orthorhombic SiP in Cmc21, sheet, 1 layer by r2SCAN+D3(BJ) → electron affinity 3.9 eV
lithium copper sulfide (LiCuS$_2$) in Pnnm, (100) face, 11.7 Å slab by PBE+D3(BJ) → electron affinity 5.2 eV
B1 AlN, (001) face, 6.1 Å slab by HSE06@PBE → electron affinity 1.4 eV [observed: AlN (P63mc): electron affinity 1.9 eV]
Al$_3$NPSb in Cm, (010) face, 3.6 Å slab by r²SCAN → electron affinity 3.6 eV
Ga2SSe, sheet by r²SCAN (remark: doubtful) → electron affinity 4.0 eV
Mg5ZnO6 in Cmmm, (010) surface, 6.3 Å film by LAK → electron affinity 1.8 eV
RbYCdAs2 in Cmc21, (010) surface, 22.5 Å film by GGA-PBE → electron affinity 3.0 eV
rock-salt PbTe, (001) face, 16.1 Å slab by WC → electron affinity 3.8 eV [observed: PbTe (Fm-3m): electron affinity 4.6 eV (photoemission)]
alpha-GeSe in Pnma, sheet, 1 layer by GGA-PBE → electron affinity 3.4 eV [observed: GeSe (Pnma): electron affinity 4.27 eV (ionisation energy less the band gap)]
Sn$_2$Sb$_2$Se$_5$ in Cm, (010) face, 5.9 Å slab by HSEsol → electron affinity 3.6 eV
alpha-quartz SiO$_2$, (0001) face, 10.9 Å slab by r²SCAN → electron affinity 4.2 eV [observed: SiO2 (phase not stated): electron affinity 0.9 eV]
ordered Al$_{0.5}$In$_{0.5}$N in R3m, (11-20) face, 4.9 Å slab by GGA-PBE → electron affinity 4.3 eV